Computed values

Ga2SiO5 (P-1, #2) by HSE06 => computed least direct gap 5.68 eV, computed band gap with spin-orbit coupling 5.62 eV
Ni4BeSi (C2/m, #12) by r2SCAN => formation energy -0.38 eV per atom
ScNb13N (P4/mmm, #123), (111) slab by r2SCAN => surface energy 2.23 J/m²
HgGa2Se2 (R-3m) by r2SCAN+rVV10 => formation energy -0.49 eV per atom
CaZn2In2 (I4/mmm, #139), (100) slab by r2SCAN => work function 4.03 eV
Ca3AgHClF3 (Imm2, #44) by r2SCAN => density 3.37 g/cm³, energy above competing phases 121 meV/atom, cohesive energy 4.34 eV/atom
Mg2Hg (P6222, #180) by r2SCAN => volume 21.0 Å³ per atom; vs measured: Mg2Hg (Pnma): volume = 21.05 Å³/atom (diffraction)
NiRu3Al4 (P4/mmm, #123) by LDA => bulk modulus 219 GPa
CoMoTe4 (P3m1) by r2SCAN+rVV10 => volume 24.3 Å³ per atom
wurtzite AlN (P63mc), temperature: 300, grain: 20 by Boltzmann equation in r2SCAN => mean lattice thermal conductivity at 300 K by the Boltzmann equation in r2SCAN 336.61 W/(m K), lattice thermal conductivity in its worst direction at 300 K by the Boltzmann equation in r2SCAN 311.42 W/(m K), ratio of the best direction's lattice thermal conductivity to the worst's at 300 K by the Boltzmann equation in r2SCAN 1.12, mean width of the phonons, as a share of their frequency, at 300 K by the Boltzmann equation in r2SCAN 0.19 %, share of the lattice thermal conductivity that is tunnelling between modes at 300 K by the Boltzmann equation in r2SCAN 0.03 %, mean lattice thermal conductivity in r2SCAN at 300 K in grains of 20 nm 36.5 W/(m K); vs measured: thermal conductivity = 2.85 W/(cm K), or 285 W/(m K) (wurtzite, 300 K, highest measured value)
γ-copper pyrovanadate by r2SCAN+U => shear modulus 40 GPa, Young's modulus 103 GPa
NiTi(BO3)2 (R-3), (01-12) surface by r2SCAN+U => surface energy 0.89 J/m²
Hf2CrCo20B6 (Fm-3m, #225) by r2SCAN => density 9.35 g/cm³, cohesive energy 5.31 eV/atom, states at Fermi level 0.70 per eV per atom
Ca5Si2N6 (C2/m, #12) by PBEsol => magnetic moment 0.00 μB per atom
tantalum dioxybromide (P6/mmm, #191) by r2SCAN, of the electrons alone, at long wavelengths => birefringence 0.173, refractive index 1.836
FeZn3 (R-3m, #166) by r2SCAN => largest atomic moment 2.73 μB, magnetisation 0.00 T, size of the spin polarisation at Fermi level 0.00 %, lead of parallel spins over the best other order -34 meV per magnetic atom
LiCuIn2Te4 (I-4, #82) by HSE06 => computed band gap 1.58 eV
Mg2MnCu3Sb3 (Imm2, #44) by r2SCAN => volume 19.4 Å³ per atom
BaSbAs (P21/m) by r2SCAN+rVV10 => formation energy -0.96 eV per atom
LiMo3N4 (Pbcm, #57) by r2SCAN => density 7.51 g/cm³, energy above competing phases 1 meV/atom, cohesive energy 5.43 eV/atom, states at Fermi level 0.05 per eV per atom
ZnGa2GeN4 (I-4, #82) by HSE06 => volume 11.3 Å³ per atom
SnGe2Te4 (R-3m) by rev-vdW-DF2 => formation energy -0.11 eV per atom
Ag2NbSbO6 (R-3, #148) by r2SCAN with the gap of HSE06, with independent particles => film's extinction coefficient k at 193 nm 1.22, film's refractive index n at 193 nm 2.48
molybdenum diboride (I41/amd, #141) by r2SCAN => formation energy -0.28 eV per atom; vs measured: MoB2 (phase not stated): formation enthalpy = -23 kcal/mol (298 K)
CuFe2InSe4 (I-42m, #121) by r2SCAN+U, with PBEsol+U's ε∞ => highest vibration at Γ, with the longitudinal shift 241 cm⁻¹, largest principal refractive index 3.15
Ti3MoC4 (R-3m, #166) by phonons alone in PBEsol, at 300 K => mean free path of electrons at 300 K 13.0 nm
Sb2Te (P-3m1, #164) by r2SCAN+rVV10 => shear modulus 14 GPa, Young's modulus 40 GPa
CrB4O6N (F-43m, #216) by r2SCAN+U, from the elastic constants => longitudinal sound speed of a polycrystal 12.00 km/s, shear sound speed of a polycrystal 7.15 km/s, Debye temperature from the elastic constants 1185 K
Ti2B2C (Cmcm, #63) by r2SCAN => shear modulus 233 GPa, Young's modulus 540 GPa
Zr3GeO (Cmcm, #63) by r2SCAN, for the best-conducting or the mean polarisation (remark: above a zero of ε1 at 1.79 eV that is too damped to count) => energy of the lowest plasmon for the best-conducting or the mean polarisation 17.28 eV
Ba5PdHf4O14 (P4/m, #83) by r2SCAN+rVV10 => volume 14.7 Å³ per atom
ScGaTi2TaSbO12 (Cm, #8) by r2SCAN => density 5.91 g/cm³, energy above competing phases 35 meV/atom, cohesive energy 6.21 eV/atom